Computed values

According to PBEsol, the point defect Zn<sub>Al</sub> (next to 1 Al, 10 Fe and 3 Ga) in Al<sub>4</sub>Fe<sub>7</sub>Ga (P-3m1) (1 in 12) has a lattice constant a of 4.046 Å, a lattice constant c of 10.07 Å, a mean distance from the doped site to its 14 nearest neighbours of 2.648 Å and a change in volume per atom of -0.070 %.
At the r2SCAN level, Se substituting for O (site 3 of 3) in CaNb3O6 (Immm) (1 in 24) shows a lattice constant a of 6.756 Å, a lattice constant b of 7.154 Å, a lattice constant c of 10.40 Å, a mean distance from the doped site to its 3 nearest neighbours of 2.497 Å and a change in volume per atom of 3.317 %.
According to r2SCAN, the point defect In<sub>Zn</sub> in SeTe<sub>3</sub>Zn<sub>4</sub> (P-43m) (1 in 16) has a lattice constant a of 6.051 Å, a mean distance from the doped site to its 4 nearest neighbours of 2.850 Å and a change in volume per atom of 2.384 %.
According to r2SCAN, Cu4Al3 (R-3) has a lattice constant a of 10.97 Å and a lattice constant c of 5.081 Å.
In experiments on Cl6Cs2FeNa (Fm-3m), a = 10.34 Å (295 K, powder X-ray diffraction). According to r2SCAN, elpasolite Cl<sub>6</sub>Cs<sub>2</sub>FeNa has a lattice constant a of 10.36 Å.
According to PBEsol, PoS (P1) has a lattice constant a of 4.043 Å, a lattice constant b of 4.280 Å and a lattice constant c of 10.79 Å.
At the r2SCAN level, the point defect Ge<sub>Al</sub> in Al<sub>2</sub>Mo<sub>5</sub>Ti (P-4m2) (1 in 8) shows a lattice constant a of 4.973 Å, a lattice constant c of 4.923 Å, a mean distance from the doped site to its 12 nearest neighbours of 2.769 Å and a change in volume per atom of -0.201 %.
At the r2SCAN level, the point defect Sn<sub>Al</sub> (next to 1 As and 3 P) in Al<sub>5</sub>As<sub>2</sub>P<sub>2</sub>Sb (Cm) (1 in 15) shows a lattice constant a of 7.041 Å, a lattice constant b of 4.064 Å, a lattice constant c of 16.62 Å, a mean distance from the doped site to its 4 nearest neighbours of 2.662 Å and a change in volume per atom of 1.936 %.